Simulation summary

CdWN2 in P63/mmc
functional: r²SCAN
formation energy: -0.2 eV per atom

MgPd2Tl in No. 225
functional: r²SCAN
width of the hyperbolic range of photon energy: 0.00 eV
chroma C*: 24
lightness L*: 76
redness a*: 12
yellowness b*: 21
least plasma energy over polarisations: 7.44 eV

Ba3N2O2(OH)4 in No. 2
functional: the Bethe-Salpeter equation (on r2SCAN's bands)
binding energy of the lowest singlet exciton by the Bethe-Salpeter equation: 2.473 eV
height of the first bright exciton above the lowest singlet: 1048 meV
total oscillator strength of the first bright exciton: 0.25 per nm³
best-polarised oscillator strength of the first bright exciton: 0.7 per nm³
splitting between the lowest singlet and triplet excitons: 746.8 meV

LiTh2AlSi2 in No. 187
functional: phonons alone in r2SCAN, at 300 K
mean free path of electrons at 300 K in r2SCAN: 14.0 nm

B11 TiAu in No. 129
functional: PBEsol
resistivity at 300 K of a square wire 8 nm wide: 25.9 μΩ cm

ZrOS in No. 129
functional: a learned potential, on a structure that the potential relaxed and DFT didn't
volume by a learned potential, on a structure that it relaxed and DFT didn't: 13.46 Å³ per atom
formation energy by a learned potential, on a structure that it relaxed and DFT didn't: -2.828 eV per atom
energy above rivals by a learned potential, on a structure that it relaxed and DFT didn't: -52 meV per atom
experiment: ZrOS (P213): volume = 15.40 Å³/atom (diffraction)

Ca2RhH7 in No. 44
functional: r²SCAN
magnetic moment: 0.0 μB per atom

GeSb2Te4 in R3m
functional: r2SCAN+D4
volume: 32 Å³ per atom